With SevenNet-0 (machine-learned potential), we obtain for In5Ga3P4As4 (Cm) (+1.5% biaxial strain in the (010) plane, other dimensions held) an energy relative to the unstrained structure of 4.443 meV/atom and an average in-plane stress (tensile positive) of 1.788 GPa. With r2SCAN, we obtain for intermetallic HfCoPdIn (F-43m, No. 216) a density of electronic states g(E) within roughly 0.4 eV on either side of the Fermi level of 0.334 states/eV per atom. Calculations on intermetallic TiAu4Zn3 (I41/amd, No. 141) with SG4 yield a density of electronic states g(E) within roughly 0.4 eV on either side of the Fermi level of 0.547 states/eV per atom and a ΔE vs. P4/mmm order of 15.88 meV/atom. Calculations on Br6IRb (R-3m, No. 166) with AM05 yield a formation energy of -0.70 eV/atom. With r2SCAN, we obtain for BeCdHg4Zn2Te8 (Cm) a calculated smallest direct gap of 0.358 eV. Calculations on intermetallic Pt2Ag5Au5 (Pmmm, No. 47) (uniaxial [010] strain of +2%) with LDA yield a density of electronic states g(E) within roughly 0.4 eV on either side of the Fermi level of 0.390 states/eV per atom. With GFN1-xTB (tight binding), we obtain for Al2As5BGa2 (R3m, No. 160) (uniaxial [0001] strain of -3.6%) an energy relative to the unstrained structure of 10.43 meV/atom and an axial stress under uniaxial loading (tensile positive) of -4.388 GPa. With LDA, we obtain for the rubidium silver thallium selenide RbAg2TlSe2 (P-3m1, No. 164) a V/N of 25.3 A^3/atom. With r2SCAN, we obtain for SSeTeZn3 (Imm2, No. 44) (uniaxial [010] strain of +3%) a maximum first-shell Se–neighbour separation r_max of 2.485 angstrom and a mean ε_trans of -0.877 %. Calculations on Ge2O7ScY (C2, No. 5) with revTPSS yield an electron effective mass of 0.46 m_0. With WC, we obtain for the rubidium chromium vanadium chloride RbCrVCl6 (P-31c, No. 163) (biaxial ε_∥ = +1.5%, (0001) plane) a maximum site-projected spin moment of 3.021 μ_B. Calculations on the potassium lithium hafnium sulfide K2Li2HfS4 (C2/m, No. 12) (strained +2.25% in shear between [010] and [001]) with DD-RSH-CAM yield a calculated E_gap of 3.21 eV. Calculations on the tantalum niobium carbide TaNbC2 (P2/m, No. 10) (chemically ordered, P4/mmm) with SCAN yield a density of electronic states g(E) within roughly 0.4 eV on either side of the Fermi level of 0.329 states/eV per atom. Calculations on intermetallic Fe3PtPd2Ni2 (Amm2, No. 38) with EV93 yield a density of electronic states g(E) within roughly 0.2 eV on either side of the Fermi level of 0.726 states/eV per atom, a DOS spin polarization near E_F of -60.84 % and a maximum site-projected spin moment of 3.063 μ_B. With OFR2, we obtain for L12 Ni3Sn (Pm-3m) a V/N of 12.4 A^3/atom. Experiment gives it a volume of 13.03 Å³/atom (diffraction). Calculations on intermetallic CrPt2Ga (P4/mmm, No. 123) with v2-sregTM yield a net magnetic moment μ of 0.00 μ_B/atom.